Calculated properties

## ordered Mo0.5W0.5S2 (No. 187), (0001) biaxial strain, ε = -1%
GW (G0W0 from LDA) results
theoretical energy band gap: 1.24 eV
lab value: unstrained Mo0.5W0.5S2 (alloy, P63/mmc): band gap 1.4 eV (photoluminescence at ambient conditions)

## AlBiO4 (No. 154)
PBE+D3(BJ) results
theoretical energy band gap: 1.23 eV

## Zr3Si3N8 (Imm2)
PET-OMat-S+D3(BJ) (machine-learned potential) results
K_0: 156 GPa

## AlMo4S8 (No. 216)
BLYP results
theoretical energy band gap: 0.00 eV

## Na2SiO3 (Cmc21), -2.4% biaxial strain in the (010) plane
PBEsol+D3 results
theoretical energy band gap: 4.13 eV

## wurtzite BeO (No. 186), uniaxial [0001] strain of -0.8%
GW (G0W0 from LDA) results
theoretical E_g^dir: 10.73 eV
lab value: unstrained BeO (wurtzite, P63mc): band gap 10.6 eV

## β-Ge3N4 (No. 176), uniaxial [0001] strain of -1.6%
LDA results
theoretical E_g^dir: 1.868 eV

## Bi2MgSZn3 (No. 123)
GGA-PBE results
atomic volume: 26.7 Å3/atom